Calculated properties

Compound  Symmetry  Case  Method  Remark  Result  observed
tetragonal PdRuCu₆N₂  P4/mmm  -  SevenNet-l3i5 (machine-learned potential)  -  Hill shear modulus 50.31 GPa; aggregate Young's modulus Y (VRH) 138.8 GPa; elastic constant C11 278.6 GPa; elastic constant C12 156.4 GPa; elastic constant C13 145.9 GPa; elastic constant C33 271.6 GPa  -
orthorhombic Fe₂GeO  Cmmm  -  MACE-MPA-0 (machine-learned potential)  doubtful: it relaxed to a cell whose proportions differ from the given one's by over 8%  Hill shear modulus 41.71 GPa; aggregate Young's modulus Y (VRH) 112.5 GPa; Poisson's ratio (Voigt–Reuss–Hill average) 0.349; longitudinal sound velocity v_l (polycrystalline) 5.848 km/s; transverse elastic wave velocity in the polycrystal 2.817 km/s; elastic Debye temperature θ_D 375.6 K  -
rhombohedral Ni₄Pt  R-3m  -  EAM (force field)  -  Hill shear modulus 67.25 GPa; aggregate Young's modulus Y (VRH) 179.3 GPa; elastic constant C11 289.6 GPa; elastic constant C12 137.8 GPa; elastic constant C13 115.2 GPa; elastic constant C33 295.6 GPa  -
rhombohedral ordered In₀.₅Ga₀.₅AlO₃  R3  -  MACE-MPA-0 (machine-learned potential)  -  Hill shear modulus 98.39 GPa; aggregate Young's modulus Y (VRH) 252.1 GPa; elastic constant C11 364.5 GPa; elastic constant C12 155.0 GPa; elastic constant C13 102.9 GPa; elastic constant C33 297.5 GPa  -
Nb2N3  P-3m1  -  PET-OMat-S (machine-learned potential)  -  Hill shear modulus 166.8 GPa; aggregate Young's modulus Y (VRH) 421.3 GPa; elastic constant C11 505.3 GPa; elastic constant C12 192.4 GPa; elastic constant C13 150.1 GPa; elastic constant C33 681.9 GPa  -
cubic Li3Bi  Fm-3m  -  SevenNet-0 (machine-learned potential)  -  Hill shear modulus 8.10 GPa; aggregate Young's modulus Y (VRH) 22.24 GPa; elastic constant C11 33.43 GPa; elastic constant C12 27.34 GPa; elastic constant C44 15.20 GPa  -
B1 AlN  -  under an applied pressure of 10 GPa  PBEsol+D3(BJ)  -  Hill shear modulus 271.9 GPa; aggregate Young's modulus Y (VRH) 633.2 GPa; enthalpy difference with respect to wurtzite -88.96 meV per atom  AlN (P63mc) at ambient pressure: shear modulus 131 GPa, Young's modulus 330 GPa (substrate ceramic)
orthorhombic ordered Hf₁.₅Zr₀.₅N  Imma  -  SevenNet-l3i5 (machine-learned potential)  -  Hill shear modulus 57.86 GPa; aggregate Young's modulus Y (VRH) 156.5 GPa; highest zone-center phonon frequency of the computed cell 524.8 cm^-1; configurational energy (Amm2 ordering taken as zero) 0.865 meV per atom  -
monoclinic VTiWNbO₈  Cm  -  MACE-MPA-0 (machine-learned potential)  -  Hill shear modulus 39.85 GPa; aggregate Young's modulus Y (VRH) 109.1 GPa  -
rhombohedral Hg₂Cd₅S₇  R3m  -  PET-OMat-S (machine-learned potential)  -  Hill shear modulus 17.65 GPa; aggregate Young's modulus Y (VRH) 47.58 GPa; elastic constant C11 81.76 GPa; elastic constant C12 40.18 GPa; elastic constant C13 34.89 GPa; elastic constant C33 86.11 GPa  -
anatase HfO2  I41/amd  -  PET-MAD-S 1.6 (machine-learned potential)  -  Hill shear modulus 38.95 GPa; aggregate Young's modulus Y (VRH) 109.1 GPa; elastic constant C11 354.9 GPa; elastic constant C12 103.0 GPa; elastic constant C13 137.3 GPa; elastic constant C33 217.0 GPa  HfO2 (P21/c): shear modulus 109.2 GPa (powder, sonic resonance at room temperature); HfO2 (monoclinic, P21/c): Young's modulus 240 GPa (298 K)
zinc-blende HgTe  -  -  GGA-PBEsol  -  Hill shear modulus 14.27 GPa; aggregate Young's modulus Y (VRH) 38.44 GPa; elastic constant C11 52.54 GPa; elastic constant C12 36.54 GPa; elastic constant C44 21.01 GPa; Poisson's ratio (Voigt–Reuss–Hill average) 0.347  shear modulus 14.6 GPa (290 K, Hill average from single-crystal stiffnesses), Young's modulus 39.4 GPa (290 K, Hill average from single-crystal stiffnesses), C11 53.6 GPa (cubic), C12 36.6 GPa (cubic), C44 20.4 GPa (single crystal, 290 K), Poisson's ratio 0.35 (290 K, Hill average from single-crystal stiffnesses)